According to r2SCAN, Gd3GaO6 (Cmc21) (temperature: 300) (remark: without scattering by spins) has a lattice thermal conductivity in its best direction at 300 K by the Boltzmann equation in r2SCAN of 6.21 W/(m K), a mean lattice thermal conductivity with one isotope of each element at 300 K by the Boltzmann equation in r2SCAN of 5.06 W/(m K), a lattice thermal conductivity along a at 300 K by the Boltzmann equation in r2SCAN of 4.85 W/(m K), a lattice thermal conductivity along b at 300 K by the Boltzmann equation in r2SCAN of 4.07 W/(m K) and a lattice thermal conductivity along c at 300 K by the Boltzmann equation in r2SCAN of 6.21 W/(m K). Experimentally, it has a thermal conductivity of 3.2 W/(m K) (polycrystal, 98% dense, 295 K, laser flash).
At the r2SCAN+rVV10 level, silver zinc gallium sulfide (AgZnGaS3) (Cm) shows a lattice thermal conductivity in its best direction at 300 K by the Boltzmann equation in r2SCAN of 3.61 W/(m K).
At the r2SCAN+rVV10 level, cesium yttrium telluride (CsYTe4) (P4/nbm) shows a lattice thermal conductivity in its best direction at 300 K by the Boltzmann equation in r2SCAN of 1.45 W/(m K).
According to r2SCAN, ZnBeSi2N4 (Pc) (temperature: 300, grain: 50) has a lattice thermal conductivity in its best direction at 300 K by the Boltzmann equation in r2SCAN of 41.46 W/(m K), a mean lattice thermal conductivity with one isotope of each element at 300 K by the Boltzmann equation in r2SCAN of 38.52 W/(m K), a share of the heat-carrying phonons' scattering that is by four-phonon collisions at 300 K by the Boltzmann equation in r2SCAN of 2.0 %, a free path beyond which half of the heat is carried at 300 K by the Boltzmann equation in r2SCAN of 277.9 nm, a lattice thermal conductivity along a at 300 K by the Boltzmann equation in r2SCAN of 33.45 W/(m K) and a lattice thermal conductivity along b at 300 K by the Boltzmann equation in r2SCAN of 36.40 W/(m K).
At the r2SCAN level, strontium aluminum sulfide (SrAl2S4) (Cccm) shows a lattice thermal conductivity in its best direction at 300 K by the Boltzmann equation in r2SCAN of 8.28 W/(m K).
According to r2SCAN, CdGa4Sb4Se (R3m) has a lattice thermal conductivity in its best direction at 300 K by the Boltzmann equation in r2SCAN of 12.86 W/(m K).
According to r2SCAN+rVV10, Cd2Sn2SbP3 (C2) has a lattice thermal conductivity in its best direction at 300 K by the Boltzmann equation in r2SCAN of 9.25 W/(m K) and a rise in the lattice thermal conductivity in r2SCAN with dispersion forces at 300 K with one isotope of each element of 2.18 %.
According to r2SCAN, Ga4GeSb2Te (I-42m) has a lattice thermal conductivity in its best direction at 300 K by the Boltzmann equation in r2SCAN of 13.40 W/(m K).
At the r2SCAN level, magnesium gallium selenide (Mg3Ga2Se6) (R3) shows a lattice thermal conductivity in its best direction at 300 K by the Boltzmann equation in r2SCAN of 4.64 W/(m K).
According to r2SCAN+rVV10, Ge(SO4)2 (C2/c) has a lattice thermal conductivity in its best direction at 300 K by the Boltzmann equation in r2SCAN of 6.69 W/(m K).
At the r2SCAN level, Mg2SeS (R-3m) (temperature: 300) shows a lattice thermal conductivity in its best direction at 300 K by the Boltzmann equation in r2SCAN of 5.51 W/(m K), a mean lattice thermal conductivity with one isotope of each element at 300 K by the Boltzmann equation in r2SCAN of 5.63 W/(m K), a share of the heat-carrying phonons' scattering that is by four-phonon collisions at 300 K by the Boltzmann equation in r2SCAN of 12.0 %, a free path beyond which half of the heat is carried at 300 K by the Boltzmann equation in r2SCAN of 15.7 nm, a lattice thermal conductivity along a at 300 K by the Boltzmann equation in r2SCAN of 5.51 W/(m K) and a lattice thermal conductivity along b at 300 K by the Boltzmann equation in r2SCAN of 5.51 W/(m K).
According to r2SCAN+rVV10, zirconium tin selenide (ZrSnSe4) (P-3m1) (temperature: 300) has a lattice thermal conductivity in its best direction at 300 K by the Boltzmann equation in r2SCAN of 9.98 W/(m K), a mean lattice thermal conductivity with one isotope of each element at 300 K by the Boltzmann equation in r2SCAN of 7.23 W/(m K), a share of the heat-carrying phonons' scattering that is by four-phonon collisions at 300 K by the Boltzmann equation in r2SCAN of 5.1 %, a free path beyond which half of the heat is carried at 300 K by the Boltzmann equation in r2SCAN of 40.5 nm, a lattice thermal conductivity along a at 300 K by the Boltzmann equation in r2SCAN of 9.98 W/(m K) and a lattice thermal conductivity along b at 300 K by the Boltzmann equation in r2SCAN of 9.98 W/(m K).
At the r2SCAN level, ZnAl2O4 spinel shows a lattice thermal conductivity in its best direction at 300 K by the Boltzmann equation in r2SCAN of 29.16 W/(m K).
According to r2SCAN, Zn5Te4Se (P3m1) has a lattice thermal conductivity in its best direction at 300 K by the Boltzmann equation in r2SCAN of 9.93 W/(m K).
According to r2SCAN, CaAs2O6 (P-31m) has a lattice thermal conductivity in its best direction at 300 K by the Boltzmann equation in r2SCAN of 21.72 W/(m K).
According to r2SCAN+rVV10, zinc beryllium telluride (ZnBeTe2) (P-4m2) has a lattice thermal conductivity in its best direction at 300 K by the Boltzmann equation in r2SCAN of 22.65 W/(m K).
According to r2SCAN, magnesium zirconium niobium oxide (MgZrNb2O8) (P2) (temperature: 300) has a lattice thermal conductivity in its best direction at 300 K by the Boltzmann equation in r2SCAN of 5.86 W/(m K), a mean lattice thermal conductivity with one isotope of each element at 300 K by the Boltzmann equation in r2SCAN of 4.39 W/(m K), a share of the heat-carrying phonons' scattering that is by four-phonon collisions at 300 K by the Boltzmann equation in r2SCAN of 5.1 %, a free path beyond which half of the heat is carried at 300 K by the Boltzmann equation in r2SCAN of 23.7 nm, a lattice thermal conductivity along a at 300 K by the Boltzmann equation in r2SCAN of 4.46 W/(m K) and a lattice thermal conductivity along b at 300 K by the Boltzmann equation in r2SCAN of 2.85 W/(m K).
According to r2SCAN+rVV10, CuInSnSe4 (I-4) has a lattice thermal conductivity in its best direction at 300 K by the Boltzmann equation in r2SCAN of 4.81 W/(m K).
According to r2SCAN+rVV10, Al2SiTe (I-42d) has a lattice thermal conductivity in its best direction at 300 K by the Boltzmann equation in r2SCAN of 16.66 W/(m K) and a rise in the lattice thermal conductivity in r2SCAN with dispersion forces at 300 K with one isotope of each element of 5.06 %.
At the r2SCAN level, t-LaVO4 shows a lattice thermal conductivity in its best direction at 300 K by the Boltzmann equation in r2SCAN of 9.96 W/(m K).
According to r2SCAN, Mg5Se4S (Cmc21) (temperature: 300) has a lattice thermal conductivity in its best direction at 300 K by the Boltzmann equation in r2SCAN of 12.90 W/(m K), a mean lattice thermal conductivity with one isotope of each element at 300 K by the Boltzmann equation in r2SCAN of 11.17 W/(m K), a share of the heat-carrying phonons' scattering that is by four-phonon collisions at 300 K by the Boltzmann equation in r2SCAN of 11.8 %, a free path beyond which half of the heat is carried at 300 K by the Boltzmann equation in r2SCAN of 127.4 nm, a lattice thermal conductivity along a at 300 K by the Boltzmann equation in r2SCAN of 8.64 W/(m K) and a lattice thermal conductivity along b at 300 K by the Boltzmann equation in r2SCAN of 10.37 W/(m K).
At the r2SCAN+rVV10 level, InAsSe (C2/m) (temperature: 300, grain: 20) shows a lattice thermal conductivity in its best direction at 300 K by the Boltzmann equation in r2SCAN of 8.20 W/(m K), a mean lattice thermal conductivity with one isotope of each element at 300 K by the Boltzmann equation in r2SCAN of 4.39 W/(m K), a share of the heat-carrying phonons' scattering that is by four-phonon collisions at 300 K by the Boltzmann equation in r2SCAN of 10.3 %, a free path beyond which half of the heat is carried at 300 K by the Boltzmann equation in r2SCAN of 33.1 nm, a lattice thermal conductivity along a at 300 K by the Boltzmann equation in r2SCAN of 3.79 W/(m K) and a lattice thermal conductivity along b at 300 K by the Boltzmann equation in r2SCAN of 8.20 W/(m K).
At the r2SCAN level, SrMg3SiN4 (I41/a) shows a lattice thermal conductivity in its best direction at 300 K by the Boltzmann equation in r2SCAN of 3.55 W/(m K).
According to r2SCAN, chalcopyrite AgGaSe2 (I-42d) has a lattice thermal conductivity in its best direction at 300 K by the Boltzmann equation in r2SCAN of 0.86 W/(m K).